Calculated properties

ZrSiO₄ (space group P2/c, no. 13)
functional: MACE-MPA-0 (machine-learned potential)
cell volume per atom: 11.6 Å³ per atom
experimental value: ZrSiO4 (I41/amd): volume 10.86 Å³/atom (diffraction)

zinc-blende BeO
functional: SCAN
cell volume per atom: 6.8 Å³ per atom
experimental value: BeO (P63mc): volume 6.90 Å³/atom (diffraction)

Pt₂NiCuAl₄ (space group Amm2, no. 38)
functional: DFT (PBE)
cell volume per atom: 13.8 Å³ per atom

Pb₂CGe (space group Pmn2₁, no. 31)
functional: DFT (PBEsol)
cell volume per atom: 24.3 Å³ per atom

cubic perovskite CaCoO₃, P = 12 GPa
functional: DFT (PBEsol)
cell volume per atom: 9.6 Å³ per atom

ferroelectric LiNbO3 (space group R3c), at 1.5 GPa
functional: DFT (PBE)
cell volume per atom: 10.8 Å³ per atom
experimental value: LiNbO3 (R3c) at ambient pressure: volume 10.63 Å³/atom (293 K, diffraction)

GaAlN2 (space group P3m1), -0.5% biaxial strain in the (0001) plane
functional: DFT (PBE)
cell volume per atom: 11.1 Å³ per atom

PtAgCuAl (space group Pmmm)
functional: DFT (PBE)
cell volume per atom: 14.8 Å³ per atom

Cd₂PI (space group P3m1, no. 156)
functional: DFT (LDA)
cell volume per atom: 29.6 Å³ per atom

HfTiO4 (space group I41/amd)
functional: DFT (r2SCAN)
cell volume per atom: 12.1 Å³ per atom

TaNbCN (space group Pm), +1% biaxial strain in the (001) plane
functional: PW91
cell volume per atom: 11.5 Å³ per atom

YScGa4N6 (space group Cm)
functional: DFT (PBE)
cell volume per atom: 13.1 Å³ per atom

PbSi₇C₈ (space group P3m1, no. 156), P = 10 GPa
functional: PET-OMat-S (machine-learned potential)
cell volume per atom: 10.8 Å³ per atom

Ga₂CO (space group P3m1, no. 156), P = 2.5 GPa
functional: DFT (PBEsol)
cell volume per atom: 12.3 Å³ per atom

Cs₂RbGaF₆ (space group Fm3̄m, no. 225)
functional: DFT (PBE)
cell volume per atom: 20.4 Å³ per atom

ordered Cd₀.₅Hg₀.₅Se₀.₅Te₀.₅ (space group R3m, no. 160)
functional: PET-OMAD-S (machine-learned potential)
cell volume per atom: 31.4 Å³ per atom